Q: What does HISS give for a (010) slab of orthorhombic AgAlS2 (Pna21) (d_slab = 15.7 Å)?
A: The calculated bandgap is 3.76 eV.
As measured, bulk AgAlS2 (I-42d) has a band gap of 3.13 eV (single crystal, room-temperature gap).

Q: What does HSE06 give for a (001) slab of tetragonal La5RuTe4 (I4/m) (d_slab = 6.4 Å)?
A: The calculated bandgap is 0.00 eV.

Task: estimate the r2SCAN result for BaSr3Cu2O6 (C2) (remark: doubtful: a missing or small moment may come from starting with too little spin, or none).
Answer: calculated bandgap 0.00 eV

Q: What does HSE06 give for the (100) surface of Au2Zn3 (Fdd2) (6.9 Å film)?
A: The calculated bandgap is 0.00 eV.

Q: What does HSEsol give for cubic Na2LiRhH6 (Fm-3m)?
A: The calculated bandgap is 4.15 eV.

Task: estimate the r2SCAN result for a (001) slab of orthorhombic PtPd8Sn2 (Immm) (d_slab = 17.8 Å).
Answer: calculated bandgap 0.00 eV

Task: estimate the r2SCAN result for a (010) slab of orthorhombic La2RuFeSi4 (Amm2) (d_slab = 8.4 Å).
Answer: calculated bandgap 0.00 eV

Q: What does r2SCAN+SOC give for a (100) slab of tetragonal HfNbSn (I4/mmm) (d_slab = 8.0 Å)?
A: The calculated bandgap is 0.00 eV.